Computed values

* ordered Ge2.5Si0.5N4 [Pm, monoclinic], uniaxial [010] strain of +2.25%: DFT (PBE) a 7.996 Å, lattice constant b 3.148 Å, c 8.015 Å, ρ 4.778 g/cm3, mean NN distance 1.826 Å, minimum distance from Si to its nearest neighbors 1.746 Å
* GeZnSn2O6 [R3]: HSE06@PBE theoretical lowest direct bandgap 3.216 eV
* SrPbF4 [R-3m], -1% biaxial strain in the (0001) plane: HSE06@PBE theoretical lowest direct bandgap 6.325 eV
* BiRbCs2F6 [Fm-3m, cubic], (001) biaxial strain, ε = +0.8%: PET-OMat-S (machine-learned potential) cell volume per atom 25.1 Å³ per atom; vs expt.: unstrained BiRbCs2F6 (Fm-3m): volume 22.96 Å³/atom (diffraction)
* NaCl-type copper monoxide: DFT (r2SCAN) cell volume per atom 9.2 Å³ per atom; vs expt.: CuO (C2/c): volume 10.13 Å³/atom (diffraction)
* Cu3Rh [Cmme, orthorhombic], under 4 GPa: DFT (PBE) electronic DOS in a window of about ±0.2 eV centered on the Fermi energy 0.725 states/eV per atom
* Ga2InSb2As [P3m1, trigonal]: DFT (PBEsol) electronic DOS in a window of about ±0.2 eV centered on the Fermi energy 0.084 states/eV per atom
* dolomite-type Mg0.5Cd0.5CO3 [R-3, rhombohedral], (0001) biaxial strain, ε = -1%: DFT (PBE) ΔE vs. the undeformed cell 1.614 meV per atom, average in-plane stress (tensile positive) -2.197 GPa